Simulation summary

| Formula | Space group | Case | observed | Functional | Remark | Result |
|---|---|---|---|---|---|---|
| InGaAl4N6 | Cm | - | - | MACE-MPA-0 (machine-learned potential) | - | longitudinal speed of sound in a polycrystal 8.201 km/s; transverse speed of sound in a polycrystal 4.650 km/s; elastic Debye temperature 679.7 K |
| HfZr2SnS8 | Cm, #8 | ultrathin sheet, 2-layer | - | PBE+D3(BJ) | - | calculated smallest direct gap 1.162 eV |
| Ba3Sr | Fm-3m | - | - | DFT-PBEsol | - | density of states within about 0.4 eV of the Fermi level 1.444 states/eV per atom; shear modulus (Hill average) 6.13 GPa; Young's modulus (Hill average) 15.26 GPa; energy of mixing from Ba and Sr in the Im-3m structure 3.770 meV/atom; Poisson's ratio (Hill average) 0.245; longitudinal speed of sound in a polycrystal 2.221 km/s |
| Cs2MoTlF6(110) slab | Fm-3m, #225 | 6.8 Å thick layer | - | r²SCAN+D3(BJ) | doubtful: it includes the strain energy of another functional's geometry | surface energy 0.27 J/m² |
| ordered In0.5Ga0.5AlS3 | Cm, #8 | - | - | DFT-PBEsol | - | mean distance from In to its 4 nearest neighbours 2.560 Å |
| vulcanite (cupric telluride) | - | ultrathin sheet, 2-layer | - | PBE+D3 | - | density of states within about 0.2 eV of the Fermi level 0.371 states/eV per atom |
| Sc3AlN4 | Pm-3m | neutral Sc vacancy, 32-atom cell, from the pure elements | - | MACE-MPA-0 (machine-learned potential) | - | formation energy 8.41 eV |
| berndtite (stannic sulfide) | P-3m1, #164 | ultrathin sheet, 1L | SnS2 (P-3m1): electron affinity 4.16 eV (single crystal, 300 K, slight surface contamination, possible band bending, XPS and IPES) | PBE+D3 | - | electron affinity 5.59 eV |
| LiAuCuIn | F-43m | - | - | PBE+D3 | - | density of states within about 0.2 eV of the Fermi level 0.258 states/eV per atom; mean Fermi velocity 12.39 10⁵ m/s |
| Ba2ScTaO6 | P4/mmm, #123 | point defect Cl_{O} (next to 1 Ta), 1-in-24 replacement | - | DFT-PBEsol | doubtful: it includes the strain energy of another functional's geometry | substitution energy 3.43 eV |
| ordered PtGe0.5Si0.5 | - | (100) thin film, ca. 7 Å thick, in the ordered crystal's own setting, outermost Ge sites occupied by Pb | - | DFT-PBEsol | - | density of states within about 0.2 eV of the Fermi level 0.384 states/eV per atom |
| HfMoN2(11-20) slab | P-6m2, #187 | 7.3 Å thick layer | - | DFT-PBEsol | - | density of states within about 0.2 eV of the Fermi level 0.546 states/eV per atom |
| LiNbS3(11-20) slab | R-3, #148 | 9.2 Å thick layer | - | HSE06@PBE | - | electron affinity 4.97 eV |
| Fe2P-type barium diiodide | - | - | - | PBE0 | - | calculated widest gap near the Fermi level 4.546 eV; calculated gap between filled and empty levels 4.546 eV |
| InP (indium monophosphide) | - | (110) slab, 6.2 Å thick layer | electron affinity 4.4 eV ((110) face, derived from the photoelectric threshold) | DFT-PBEsol | - | electron affinity 4.70 eV |
| PbSiC2 | P3m1 | - | - | DFT (r2SCAN) | - | calculated widest gap near the Fermi level 0.559 eV; calculated gap between filled and empty levels 0.559 eV |
| PtNiSi2(010) slab | Pmc2_1, #26 | 11.5 Å thick layer | - | DFT (r2SCAN) | - | surface energy 2.20 J/m² |
| ordered Zr0.5Ti0.5SeTe | - | point defect V_{Te}^0 (next to 2 Ti and 1 Zr) in a sheet, simulation box of 36 atoms | - | DFT (r2SCAN) | doubtful | work function 5.01 eV |
| Li2NbBiO6 | R3, #146 | - | - | WC | - | calculated band gap 1.47 eV |
| Si3Ge2C3(110) slab | Fmm2, #42 | 11.9 Å thick layer | - | DFT-PBEsol | - | work function 4.82 eV |
| TiNb3Al2C2 | P3m1, #156 | point defect B_{C} (next to 3 Nb and 3 Ti), 1-in-8 replacement | - | DFT-PBE | - | lattice constant a 3.108 Å; lattice constant c 13.92 Å; mean distance from the doped site to its 6 nearest neighbours 2.194 Å; change in volume per atom 0.710 % |
| Ag2In5 | - | (001) thin film, ~7 Å slab cut parallel to {210} of the cubic parent structure, with Au occupying the outermost In sites | - | DFT-PBE | doubtful | density of states within about 0.2 eV of the Fermi level 0.354 states/eV per atom |
| m-zirconium(IV) oxide(010) slab | - | 5.2 Å thick layer | ZrO2 (phase not stated): electron affinity 2.5 eV | DFT (LDA) | - | electron affinity 1.49 eV |
| MoSeTe | P3m1 | sheet, 4 layers | - | rVV10 | - | calculated band gap 0.44 eV |
| ordered Zn0.5Hg0.5Te(11-20) slab | R3m, #160 | 4.5 Å thick layer | - | r²SCAN+rVV10 | - | electron affinity 3.51 eV |
| ZrSnSe4 | - | point defect Sb_{Sn} in a sheet, 1-in-6 replacement | - | DFT-PBE | doubtful: it includes the strain energy of another functional's geometry | substitution energy 0.19 eV |
| NaAgH2F4 | C2/m | (010) surface, 8.8 Å film | - | DFT (LDA) | - | calculated smallest direct gap 2.511 eV |
| quaternary Heusler VFeCoSi | - | point defect Co_{Fe}^0, relative to the pure elements, supercell of 32 atoms | - | MS2 | doubtful: it includes the strain energy of another functional's geometry | formation energy -0.26 eV |
| geikielite (MgTiO3) | R-3 | - | a = 5.054, c = 13.905 Å (geikielite, powder, 298 K, after cooling from 890 C, X-ray diffraction), density 3.896 g/cm³ (geikielite, ilmenite type, 299 K, X-ray diffraction) | DFT-PBE | - | lattice constant a 5.096 Å; lattice constant c 14.03 Å; density 3.793 g/cm³; mean distance to the nearest neighbour 1.911 Å; shortest distance between two atoms 1.871 Å |
| Ti2VCN2(11-20) slab | P3m1, #156 | 4.4 Å thick layer | - | DFT (LDA) | doubtful: it includes the strain energy of another functional's geometry | surface energy 3.52 J/m² |
| Li2TaNbO6 | R3 | Sn substituting for Nb, 1 in 4 | - | DFT-PBEsol | - | lattice constant a 5.148 Å; lattice constant c 13.85 Å; mean distance from the doped site to its 6 nearest neighbours 2.056 Å; change in volume per atom 0.791 % |
| ordered W0.5Mo0.5Te2 | C2/m, #12 | ultrathin sheet, 1L | - | HSE06@PBE | - | calculated smallest direct gap 1.675 eV |